Computed values

At the DFT-r2SCAN level, FeIn2SnO6 (R-3) (spins ferromagnetic) shows a formation energy of -1.6 eV per atom. According to DFT-r2SCAN, KLaHf2O6 (P4/mmm) has a volume of 14 Å³ per atom. According to SevenNet-l3i5 (machine-learned potential), Al7As3Bi4 (R3m) (remark: without LO-TO splitting) has a highest zone-center phonon frequency of 324 cm⁻¹. At the DFT-HSE06 level, BaHg2P2 (P-3m1) shows a calculated band gap of 0.0 eV. According to DFT-PBEsol, Pb3S2Br2 (C2/m) has a bulk modulus of 17 GPa. At the DFT-PBEsol level, Rb2K2ZnBi2 (R-3m) shows a volume of 45 Å³ per atom. At the DFT-PBEsol level, scheelite-type HfGeO4 shows a volume of 10 Å³ per atom. Experiment gives HfGeO4 (I41/a) a volume of 10.34 Å³/atom (diffraction). According to RPA@r²SCAN, Cr3Pd (Pm-3n) has a formation energy of 0.1 eV per atom. At the DFT-r2SCAN level, WTa2Al8 (C2/m) shows a shortest distance from Al to its first shell of neighbours of 2.665 Å and a longest distance from Al to its first shell of neighbours of 2.950 Å. At the HSE06+D3 level, C2HgN2Se2 (C2/m) shows a calculated band gap of 2.9 eV. According to DFT-r2SCAN, SrCu2SiSe4 (I222) has a calculated smallest direct gap of 0.655 eV. At the DFT-PBEsol level, Ca4SbS2Cl (I4/mmm) (on the lattice of Ca4AsS2Cl) shows a calculated smallest direct gap of 0.861 eV.